melilite-type La2Be2GeO7: theory against experiment

### Volume
| source | value | notes |
|---|---|---|
| HSE | 12.13 Å³/atom | calculated |
| r²SCAN | 12.2 Å³/atom | calculated |
| expt. | 12.26 Å³/atom | diffraction |